{"formula": "MoRu2Al", "sg": "Fm-3m", "xc": "PET-OMat-S (machine-learned potential)", "remark": "without LO-TO splitting", "highest-frequency Γ mode without LO–TO splitting [cm-1]": 300}
{"formula": "Zr2HfBa3O9", "sg": "Cmmm, no. 65", "xc": "MACE-MPA-0 (machine-learned potential)", "remark": "without LO-TO splitting", "highest-frequency Γ mode without LO–TO splitting [cm-1]": 739}
{"formula": "Ir3PtGeSi3", "sg": "Pm, no. 6", "xc": "PET-OMat-S (machine-learned potential)", "remark": "without LO-TO splitting", "highest-frequency Γ mode without LO–TO splitting [cm-1]": 412}
{"formula": "ZrHf", "sg": "P-6m2, no. 187", "xc": "DFT (PBEsol)", "remark": "without LO-TO splitting", "highest-frequency Γ mode without LO–TO splitting [cm-1]": 135}
{"formula": "PtSr2TeO6", "sg": "I4/m, no. 87", "xc": "SevenNet-l3i5 (machine-learned potential)", "remark": "without LO-TO splitting", "highest-frequency Γ mode without LO–TO splitting [cm-1]": 470}
{"formula": "InAlN2", "sg": "P-6m2", "xc": "PET-OMat-S (machine-learned potential)", "remark": "without LO-TO splitting", "highest-frequency Γ mode without LO–TO splitting [cm-1]": 653}
{"formula": "tetragonal LaC2", "case": "-0.8% axial strain in the [001] direction", "xc": "DFT (PBEsol)", "remark": "without LO-TO splitting", "highest-frequency Γ mode without LO–TO splitting [cm-1]": 1669}
{"formula": "BeTeO4", "sg": "I-4, no. 82", "case": "+3.6% shear deformation between [100] and [001]", "xc": "DFT (PBEsol)", "remark": "without LO-TO splitting", "highest-frequency Γ mode without LO–TO splitting [cm-1]": 811}
{"formula": "Al2AsSb", "sg": "R3m, no. 160", "case": "+3.6% shear deformation between [0001] and [1-100]", "xc": "PET-OMat-S (machine-learned potential)", "remark": "without LO-TO splitting", "highest-frequency Γ mode without LO–TO splitting [cm-1]": 348}
{"formula": "rock-salt InN", "sg": "Fm-3m, no. 225", "case": "cell parameters taken from HfN", "xc": "PET-OMAD-S (machine-learned potential)", "remark": "without LO-TO splitting", "highest-frequency Γ mode without LO–TO splitting [cm-1]": 388, "measured": "InN (F-43m): highest zone-centre phonon = 457 cm⁻¹ (film, Raman scattering)"}
{"formula": "BaSb2O6", "sg": "P-31m", "case": "-3.6% biaxial strain in the (11-20) plane, other dimensions held", "xc": "DFT (PBEsol)", "remark": "without LO-TO splitting", "highest-frequency Γ mode without LO–TO splitting [cm-1]": 682}
{"formula": "Sn", "sg": "P6_3/mmc, no. 194", "xc": "DFT (LDA)", "remark": "without LO-TO splitting", "highest-frequency Γ mode without LO–TO splitting [cm-1]": 197, "measured": "Sn (β-Sn, I41/amd): highest zone-centre phonon = 132.5 cm⁻¹ (Γ5 mode, neutron scattering)"}
{"formula": "TaLaO4", "sg": "P-4m2, no. 115", "case": "cell parameters taken from YTaO4", "xc": "DFT (PBEsol)", "remark": "without LO-TO splitting", "highest-frequency Γ mode without LO–TO splitting [cm-1]": 752, "measured": "unstrained TaLaO4 (P21/c): highest zone-centre phonon = 832 cm⁻¹ (polycrystal, 97.5% dense, infrared reflectivity fit)"}
{"formula": "CSi3O8", "sg": "P3m1, no. 156", "xc": "SevenNet-l3i5 (machine-learned potential)", "remark": "without LO-TO splitting", "highest-frequency Γ mode without LO–TO splitting [cm-1]": 1335}
{"formula": "WTe2", "case": "2D sheet, ε_biax = +3% in plane", "xc": "MACE-MPA-0 (machine-learned potential)", "remark": "without LO-TO splitting", "highest-frequency Γ mode without LO–TO splitting [cm-1]": 225}
{"formula": "NbAlBa2O6", "sg": "Fm-3m, no. 225", "xc": "DFT (PBEsol)", "remark": "without LO-TO splitting", "highest-frequency Γ mode without LO–TO splitting [cm-1]": 760}
{"formula": "MoW3S8", "sg": "P-6m2, no. 187", "xc": "r2SCAN+rVV10", "remark": "without LO-TO splitting", "highest-frequency Γ mode without LO–TO splitting [cm-1]": 473}
{"formula": "AlAg2Li", "sg": "Fm-3m, no. 225", "xc": "PBE+D3", "remark": "without LO-TO splitting", "highest-frequency Γ mode without LO–TO splitting [cm-1]": 366}
{"formula": "Hg4S3Te", "sg": "P3m1", "xc": "r2SCAN+D3(BJ)", "remark": "without LO-TO splitting", "highest-frequency Γ mode without LO–TO splitting [cm-1]": 277}
{"formula": "ZnSiN2", "sg": "R-3m, no. 166", "xc": "DFT (PBEsol)", "remark": "without LO-TO splitting", "highest-frequency Γ mode without LO–TO splitting [cm-1]": 722}
{"formula": "gamma-InSe", "xc": "PBE+D3(BJ)", "remark": "without LO-TO splitting", "highest-frequency Γ mode without LO–TO splitting [cm-1]": 223, "measured": "highest zone-centre phonon = 227 cm⁻¹ (gamma (layered), Raman)"}
{"formula": "MgI2", "case": "sheet, -1.6% uniaxial strain in its plane, at right angles to a shortest lattice vector", "xc": "MACE-MPA-0 (machine-learned potential)", "remark": "without LO-TO splitting", "highest-frequency Γ mode without LO–TO splitting [cm-1]": 296}
{"formula": "NiRuSi4", "sg": "R-3m, no. 166", "xc": "PET-OMat-S (machine-learned potential)", "remark": "without LO-TO splitting", "highest-frequency Γ mode without LO–TO splitting [cm-1]": 344}
{"formula": "NbP", "sg": "I41md", "case": "-3% uniaxial strain along [110]", "xc": "DFT (LDA)", "remark": "without LO-TO splitting", "highest-frequency Γ mode without LO–TO splitting [cm-1]": 407, "measured": "unstrained NbP (non-centrosymmetric body-centred tetragonal (NbAs type), I41md): highest zone-centre phonon = 389.2 cm⁻¹ (single crystal, 300 K, polarized micro-Raman)"}